Within PBEsol, wurtzite BeO (+1.5% uniaxial strain along [0001]) is found to have a calculated smallest direct gap of 7.335 eV. When unstrained BeO (wurtzite, P63mc) is measured, the band gap is 10.6 eV.
YPb₃ (Pm3̄m, #221) was studied in r2SCAN+SOC (remark: doubtful), where its mean Fermi velocity equals 5.393 10⁵ m/s.
Within r2SCAN, BiScO₃ (R3c, #161) (on the lattice of BiFeO3) is found to have a mean distance to the nearest neighbour of 2.084 Å and a mean distance from the Sc site to its 6 nearest neighbours of 2.072 Å.
Within PBEsol, an isolated sheet of Cd₂SSe is found to have a calculated band gap of 0.21 eV.
Within Stillinger-Weber (force field), CdHg₃S₃Se (Amm2, #38) (remark: without LO-TO splitting) is found to have a highest zone-center phonon frequency of 351 cm⁻¹.
SnCd3Br8 (P-6m2) was studied in rev-vdW-DF2, where its formation energy equals -0.93 eV per atom.
An isolated sheet of TeI (+1.5% biaxial strain in its plane) was studied in WC, where its calculated band gap equals 0.77 eV.
Ga₂PAs (P3m1, #156) (+2.4% biaxial strain in the (0001) plane) was studied in PBE+D3, where its volume equals 23.0 Å³ per atom.
Within PBE+SOC, rock-salt SnTe is found to have a volume of 32.9 Å³ per atom. In the lab, it shows a volume of 31.45 Å³/atom (diffraction).
TiMoCN (R3m, #160) was studied in revTPSS, where its calculated band gap equals 0.00 eV.
Within PBEsol, W10GeSi5 (Fmm2) is found to have a volume of 14.3 Å³ per atom.
MgCd₄O₅ (P6₃mc, #186) was studied in PBEsol, where its formation energy equals -1.33 eV per atom.